Calculated properties

CuGdMg2 (I4/mmm) by DFT-HSE06 => calculated band gap 0.00 eV
SiBr4 (I-43m), under 2 GPa pressure by PET-MAD-S 1.6+D3(BJ) (machine-learned potential) => volume 32.0 Å³/atom; vs observed: SiBr4 (P21/c) at ambient pressure: volume 33.91 Å³/atom (147 K, diffraction)
Sn2MgSrSe4 (Cmmm), +3% equibiaxial strain in (100) by r2SCAN-L (remark: doubtful) => refractive index at 589 nm 4.009, extinction coefficient at 589 nm 2.528
GaBa2Se (Cmcm), shear strain of +4.5% between the [100] and [001] directions by DFT-r2SCAN => mean distance to the nearest neighbour 3.112 Å, shortest distance from Ba to its first shell of neighbours 3.225 Å, longest distance from Ba to its first shell of neighbours 3.579 Å
AlCdAgTe3 (Cm) by evGW@r2SCAN => calculated smallest direct gap 1.628 eV
PtS (Fm-3m) by DFT (LDA) => density of states within about 0.2 eV of the Fermi level 0.463 states/eV per atom, mean Fermi velocity 10.85 10⁵ m/s, energy relative to the P42/mmc structure 388.2 meV/atom
Sn2CuNi8Pd (P3m1) by DFT-PBEsol => calculated band gap 0.00 eV
Ga4Al3As7 (R3) by DFT (LDA) (remark: doubtful: the result may owe much to the strain of another method's geometry) => hole mass (harmonic mean over directions) 0.134 m_e